Computed values

Compound  Space group  System  measured  Theory  Calculated smallest direct gap [eV]
SiO2  P6222  -  SiO2 (P42/mnm): optical gap = 8.75 eV (single crystal, 290 K, optical absorption threshold)  HSE06@PBE  7.655
Ge2Bi2S5  -  sheet  -  HSE  1.232
AlInGa2S6  R3  -  -  GW (G₀W₀@PBE)  1.985
InGa3Al2N6  Cm  -0.5% biaxial strain in the (001) plane  -  GGA-PBE  1.696
HfSSe  P3m1  -  -  PBE+D3(BJ)  1.574
TiSi3O8  P3  -  -  GGA-PBE  4.328
WO2Cl2  Pmc2_1  -2% uniaxial strain along [100]  unstrained WO2Cl2 (Cc): band gap = 2.8 eV (UV-vis diffuse reflectance)  PBE0@PBE  3.987
Ba3SrTe4  Pm-3m  -1% uniaxial strain along [110]  -  HSE06@PBE  2.137